Simulation summary

Task: estimate the HSEsol result for Pb7O4(BO3)Br3 [C2/c].
Answer: lattice parameter along the a axis 16.186 Å, b-axis length 8.841 Å, c-axis lattice parameter 21.262 Å and beta 98.03 °

Task: estimate the optB88-vdW result for potassium metasilicate [P2₁/c, #14].
Answer: lattice parameter along the a axis 6.270 Å, b-axis length 12.754 Å, c-axis lattice parameter 15.747 Å and beta 107.49 °

Task: estimate the DFT-PBE result for HoAu₃ [Pmmn, #59].
Answer: lattice parameter along the a axis 5.030 Å, b-axis length 6.175 Å and c-axis lattice parameter 5.146 Å
Experiment gives it a = 4.966, b = 6.06, c = 5.086 Å (diffraction, on the paper's own axes).

Task: estimate the B3LYP result for Ba₂ZnSi₂O₇ [C2/c, #15].
Answer: lattice parameter along the a axis 8.525 Å, b-axis length 10.865 Å, c-axis lattice parameter 8.542 Å and beta 110.72 °

Q: What does rVV10 give for KInSe₂ [C2/c, #15] (remark: it relaxed far from the starting structure)?
A: The lattice parameter along the a axis is 11.610 Å, the b-axis length is 11.577 Å, the c-axis lattice parameter is 15.670 Å and the beta is 99.87 °.

Task: estimate the AM05 result for PbCuAsS₃ [Pmn2₁, #31].
Answer: lattice parameter along the a axis 7.593 Å, b-axis length 8.035 Å and c-axis lattice parameter 8.839 Å
In the lab, PbCuAsS3 (Pmn21) shows a = 7.634 Å (X-ray back-reflection, on the paper's own axes).

Q: What does MS2 give for Zr₂Ga [I4/mcm, #140]?
A: The lattice parameter along the a axis is 6.676 Å and the c-axis lattice parameter is 5.404 Å.
In the lab, Zr2Ga (I4/mcm) shows a = 6.712, c = 5.443 Å (CuAl2 type).

Q: What does MS2 give for copper oxysulfate [C2/m, #12]?
A: The lattice parameter along the a axis is 9.437 Å, the b-axis length is 6.313 Å, the c-axis lattice parameter is 7.735 Å and the beta is 123.21 °.
In experiments on Cu2O(SO4) (C2/m), a = 9.37, b = 6.319, c = 7.639 Å (on the paper's own axes).

Task: estimate the vdW-DF3-opt2 result for molybdenum diiodide [Cmce, #64].
Answer: lattice parameter along the a axis 15.693 Å, b-axis length 12.574 Å and c-axis lattice parameter 12.570 Å
As measured, it has a = 15.803, b = 12.562, c = 12.562 Å (diffraction, on the paper's own axes).

Q: What does HSEsol give for Ba3MgTa2O9 [P-3m1]?
A: The lattice parameter along the a axis is 5.725 Å and the c-axis lattice parameter is 7.037 Å.
Experimentally, Ba3MgTa2O9 (P-3m1) has a = 5.782, c = 7.067 Å (trigonal).

Task: estimate the LAK result for YNiC₂ [Amm2, #38].
Answer: lattice parameter along the a axis 3.646 Å, b-axis length 4.518 Å and c-axis lattice parameter 6.067 Å
Experimentally, it has a = 3.572, b = 4.507, c = 6.032 Å (single crystal, 320 K, single-crystal X-ray diffraction, on the paper's own axes).

Task: estimate the optB88-vdW result for CdSiP2 [I-42d].
Answer: lattice parameter along the a axis 5.717 Å and c-axis lattice parameter 10.576 Å
Experiment gives it a = 5.678 Å.

Task: estimate the optB86b-vdW result for NiPS3 [C2/m].
Answer: lattice parameter along the a axis 5.788 Å, b-axis length 10.029 Å, c-axis lattice parameter 6.530 Å and beta 106.78 °
In experiments on NiPS3 (C2/m), a = 5.812 Å (on the paper's own axes).

Task: estimate the r2SCANh result for ferroelectric strontium bismuth niobate.
Answer: lattice parameter along the a axis 24.929 Å, b-axis length 5.559 Å and c-axis lattice parameter 5.580 Å
Experiment gives it a = 25, b = 5.506, c = 5.506 Å (diffraction, on the paper's own axes).

Q: What does LAK give for K2Cd(CN)4 [Fd-3m]?
A: The lattice parameter along the a axis is 12.800 Å.
In experiments on it, a = 12.87 Å (H1_1 (spinel type), diffraction).

Task: estimate the BLYP result for BST50 [Fm3̄m, #225].
Answer: lattice parameter along the a axis 8.040 Å

Q: What does DFT (r2SCAN) give for olivine-type cadmium orthogermanate?
A: The lattice parameter along the a axis is 11.179 Å, the b-axis length is 6.597 Å and the c-axis lattice parameter is 5.220 Å.
When it is measured, a = 11.12, b = 6.57, c = 5.19 Å (diffraction, on the paper's own axes).

Task: estimate the PBE+U result for scheelite strontium tungstate.
Answer: lattice parameter along the a axis 5.498 Å and c-axis lattice parameter 12.082 Å
Experiment gives SrWO4 (I41/a) a = 5.4, c = 11.9 Å (tetragonal).

Q: What does r2SCAN+rVV10 give for 1T-nickel ditelluride [P3̄m1, #164]?
A: The lattice parameter along the a axis is 3.850 Å and the c-axis lattice parameter is 5.288 Å.
In experiments on NiTe2 (P-3m1), a = 3.87 Å (CdI2 type).

Task: estimate the r2SCAN0 result for rock-salt lanthanum nitride [Fm3̄m, #225].
Answer: lattice parameter along the a axis 5.293 Å
In the lab, it shows a = 5.295 Å (NaCl type).

Task: estimate the DFT (r2SCAN) result for LiYbW₂O₈ [P2/c, #13].
Answer: lattice parameter along the a axis 4.964 Å, b-axis length 5.864 Å, c-axis lattice parameter 10.838 Å and beta 114.73 °

Q: What does B3LYP give for yttrium nickel borocarbide [I4/mmm, #139]?
A: The lattice parameter along the a axis is 3.583 Å and the c-axis lattice parameter is 10.259 Å.
Experimentally, YNi2B2C (I4/mmm) has a = 3.526 Å (diffraction).

Task: estimate the SCAN result for CsCl-type cesium auride.
Answer: lattice parameter along the a axis 4.255 Å
Experimentally, it has a = 4.263 Å (X-ray diffraction).

Q: What does revPBE+D3 give for rock-salt lanthanum monoselenide?
A: The lattice parameter along the a axis is 6.007 Å.
When it is measured, a = 6.066 Å (NaCl type).

Task: estimate the PBE0 result for hexagonal Laves phase YOs₂.
Answer: lattice parameter along the a axis 5.225 Å and c-axis lattice parameter 8.986 Å
Measurements on it find a = 5.307, c = 8.79 Å (hexagonal Laves C14, MgZn2-type, 300 K, powder XRD).

Task: estimate the r2SCAN0 result for PrPt2 [Fd-3m].
Answer: lattice parameter along the a axis 7.748 Å
Experimentally, it has a = 7.711 Å (MgCu2 type).

Q: What does BEEF-vdW give for rock-salt NaCl [Fm-3m]?
A: The lattice parameter along the a axis is 5.709 Å.
Experimentally, it has a = 5.64 Å.

Q: What does hybrid DFT (HSE06) give for cubic sodium chlorate?
A: The lattice parameter along the a axis is 6.619 Å.
In experiments on it, a = 6.578 Å (powder, 305 K, X-ray diffraction).

Task: estimate the MS2 result for Heusler Co₂TiAl [Fm3̄m, #225].
Answer: lattice parameter along the a axis 5.820 Å
Measurements on it find a = 5.847 Å.

Task: estimate the AM05 result for orthopyroxene manganese metagermanate.
Answer: lattice parameter along the a axis 5.464 Å, b-axis length 19.271 Å and c-axis lattice parameter 9.310 Å
When it is measured, a = 5.437, b = 19.245, c = 9.228 Å (diffraction, on the paper's own axes).

Task: estimate the optB86b-vdW result for ScSI [Pmmn].
Answer: lattice parameter along the a axis 3.885 Å, b-axis length 5.070 Å and c-axis lattice parameter 8.865 Å

Task: estimate the r2SCAN+D4 result for Tl2Hg3Te4 [C2/c].
Answer: lattice parameter along the a axis 12.920 Å, b-axis length 7.445 Å, c-axis lattice parameter 14.108 Å and beta 116.92 °